Calculated properties

formula, space group, case, functional, average volume per atom [Å³/atom], measured
MgZr16As15, Im-3m, -, r²SCAN, 20.5, -
Pb3O5, Cmce, -, r²SCAN, 15.2, -
ferroelectric LiNbO3, R3c, -, HSE06, 10.5, "volume 10.61 Å³/atom (293 K, diffraction)"
Nb18CrGa11, C2, -, r²SCAN, 16.8, -
V6O13, C2/m, -, r²SCAN, 11.4, volume 11.49 Å³/atom (diffraction)
CuTaO3, R-3c, -, r²SCAN, 11.0, -
ThRu3Si2, P6/mmm, -, r2SCAN+rVV10, 16.2, -
Zr5Se8, Cm, -, r2SCAN+D4, 23.8, -
Ni7Ir3, C2/m, -, r²SCAN, 11.8, -
Sc3C2, R-3m, -, r2SCAN+D4, 16.6, -
V20Si3C8P, P422, no spin, r²SCAN, 10.5, -
FeIn7V8O28, C2, -, r2SCAN+U, 13.2, -
Sr2Pt7AlAs3, I-4m2, -, r²SCAN, 18.6, -
Hf3Zr3N, Fd-3m, -, r²SCAN, 19.2, -
SrGe7P10, P1, -, PBEsol, 21.0, -
ordered Hg0.25Zn0.75Te, P-43m, -, r2SCAN+rVV10, 29.7, -
K2CuP4O12, P2_1/c, -, r²SCAN, 15.9, K2CuP4O12 (Cc): volume 13.70 Å³/atom (diffraction)
Th5Rh2, C2/c, -, r²SCAN, 28.1, -
La3AsO, Pm-3m, -, r2SCAN+rVV10, 23.7, -
TaVC, P2/m, -, r²SCAN, 12.3, -
Nb3Be2B2, Immm, -, PBEsol, 11.1, -
Hf15CuGe16, Cm, -, PBEsol, 17.8, -
Ti15RuS32, R-3m, -, r²SCAN, 19.5, -
Sc2MnFe3, R-3m, -, r²SCAN, 14.9, -
TiPtZn2, Fm-3m, no spin, r²SCAN, 14.3, -
Mg2SnGeP4, I-4, -, r2SCAN+rVV10, 23.3, -
CaRhGa6, P4/mmm, -, r²SCAN, 18.5, -
SrTiGeO5, P2_1/c, -, HSE06, 12.8, volume 12.75 Å³/atom (diffraction)
A15 Mo3Ir, -, -, r²SCAN, 15.3, -
Ba3GaN3, P6_3/m, -, r²SCAN, 22.9, -
Ba5Si8O21, C2/c, -, r2SCAN+rVV10, 15.4, volume 15.52 Å³/atom (diffraction)
Ta2Se, P4/nmm, -, r2SCAN+rVV10, 18.9, volume 18.67 Å³/atom (diffraction)